At the PET-OMat-S (machine-learned potential) level, Ta2NbVGe2 (P3m1) shows a frequency of the lowest Γ-point optical mode (negative values denote imaginary frequencies) of -66.47 cm-1.

At the PET-OMAD-S (machine-learned potential) level, InGa2Al2Sb5 (Cm) ((010)-plane biaxial strain: +2.4%) shows a strain-induced change in total energy of 10.11 meV/atom and an average in-plane stress (tensile positive) of 2.209 GPa.

According to DFT-PBE, Ge3Si7 (Cm) (+2.4% uniaxial strain along [100]) has a conduction-band effective mass of 0.27 mₑ.

According to DFT-PBE, Pt3Cd4 (C2/m) ((001)-plane biaxial strain: -1.5%) has a unit cell dimension a of 12.36 angstrom, a b-axis length of 4.405 angstrom, a c of 5.654 angstrom, a volumetric mass density of 11.82 g/cc, an average nearest-neighbor distance of 2.736 angstrom and a distance from platinum to the closest atom in its first coordination shell of 2.708 angstrom.

According to DFT-PBEsol, MgZn2Te3 (Cm) (+2% strain applied along the [100] axis) has an atomic volume of 30 Å^3/atom.

At the DFT-PBEsol level, Na4BN2Cl (P4/mmm) (remark: without LO-TO splitting) shows a highest optical phonon frequency at Γ of 1630 cm-1.

When MgO (Fm-3m) is measured, the volume is 9.35 Å³/atom (300 K, diffraction). According to DFT-PBEsol, h-magnesia (P6_3/mmc) has an atomic volume of 11 Å^3/atom.

At the DFT-PBE level, GeSi7 (P-43m) shows a conduction-band effective mass of 0.29 mₑ.

At the DFT-PBE level, Pb2ZrHfO6 (P4mm) shows a conduction-band effective mass of 0.33 mₑ.

According to DFT-PBE, HfSiC2 (P3m1) (remark: doubtful) has a static dielectric constant ε_0 of 19.

At the DFT-r2SCAN level, Si5C7 (Cm) ((010)-plane biaxial strain: +0.5%) shows an atomic volume of 11 Å^3/atom.

At the PBE0@PBE level, YLuAl2O6 (I-42m) (at 10 GPa) shows a theoretical energy band gap of 6.4 eV.

At the PW91 level, Sn5Si (P-3m1) shows a B_0 of 40 GPa.

According to Stillinger-Weber (force field), ordered CdSe0.625Te0.375 (P3m1) ((0001)-plane biaxial strain: -2%) has an atomic volume of 29 Å^3/atom.

Experimentally, Pd2B (Pnnm) has a volume of 12.47 Å³/atom (diffraction). At the PET-OMat-S (machine-learned potential) level, Pd2B (I4/mcm) shows an atomic volume of 12 Å^3/atom.

According to HSEsol, Pb6SSe5 (C2/m) has a theoretical direct band gap of 0.820 eV.